Calculated properties

When tetragonal K2MnCl4Br2 in #139 is calculated with PBEsol+DMFT, the calculated bandgap energy is 1.41 eV.
We ran r2SCANh on tetragonal ordered InAs0.875Sb0.125 in #115 and found that its calculated bandgap energy is 0.37 eV.
When Fr2RbBiH3F3 in Fmm2 is calculated with HSE12, the calculated bandgap energy is 3.21 eV.
When monoclinic AgVF6 in #12 (uniaxial [010] strain of -1%) is calculated with DFT (r2SCAN), the calculated bandgap energy is 1.20 eV.
We ran hybrid DFT (HSE06) on tetragonal MgBeSe2 in #122 and found that its calculated bandgap energy is 3.65 eV.
We ran hybrid DFT (HSE06) on trigonal ordered MgS0.5Te0.5 in #156 and found that its calculated bandgap energy is 2.37 eV.
When tetragonal Ag2InBSe4 in #82 is calculated with hybrid DFT (HSE06), the calculated bandgap energy is 1.51 eV.
When cubic Cs2ZnGeCl6 in #225 is calculated with DFT-LDA, the calculated bandgap energy is 1.51 eV.
When trigonal ordered Ta0.5Nb0.5Mo2 in #164 is calculated with HISS, the calculated bandgap energy is 0.00 eV.
When orthorhombic Y2Pt2Sn in #71 is calculated with hybrid DFT (HSE06), the calculated bandgap energy is 0.00 eV.
We ran r2SCAN+rVV10 on tetragonal Ti4PdHg in #123 (using the Zr4PdHg cell parameters) and found that its calculated bandgap energy is 0.00 eV.
When monoclinic CsRbCdCa2O4 in #8 is calculated with DD-RSH-CAM, the calculated bandgap energy is 4.23 eV.
We ran r2SCANh on tetragonal AgInSe2 and found that its calculated bandgap energy is 0.98 eV. In experiments on it, the band gap is 1.18 eV.
We ran hybrid DFT (HSE06) on rhombohedral ordered CdS0.2Se0.2Te0.6 in #160 and found that its calculated bandgap energy is 1.00 eV.
When cubic SrCaAgBi in #216 (using the SrCaAgSb cell parameters) is calculated with hybrid DFT (HSE06), the calculated bandgap energy is 0.20 eV.
When tetragonal BaMgO2 in #129 is calculated with hybrid DFT (HSE06), the calculated bandgap energy is 4.23 eV.
We ran LAK on trigonal AlSiO3 in #162 and found that its calculated bandgap energy is 5.99 eV.
When GeSiC3 in R-3m is calculated with hybrid DFT (HSE06), the calculated bandgap energy is 0.76 eV.
When L12 TiPd3 (-2% equibiaxial strain in (001)) is calculated with rVV10, the calculated bandgap energy is 0.00 eV.
When orthorhombic ordered In0.25Al0.75N in #38 (-1.5% equibiaxial strain in (001)) is calculated with HSE12, the calculated bandgap energy is 3.59 eV.
When trigonal BaLaSn2Ge2 in #164 is calculated with AM05, the calculated bandgap energy is 0.00 eV.
We ran DFT (r2SCAN) on triclinic Cs2KLa3Te3Se3 in #1 and found that its calculated bandgap energy is 2.23 eV.
We ran DFT-LDA on tetragonal CuAgAl2Te4 in #82 and found that its calculated bandgap energy is 1.11 eV.
We ran PBEsol0 on Mg3NSb in Pm-3m (at 4 GPa) and found that its calculated bandgap energy is 2.20 eV. Measurements on Mg3NSb (Pm-3m) find a smallest direct gap of 1.3 eV (film, 295 K, optical absorption onset).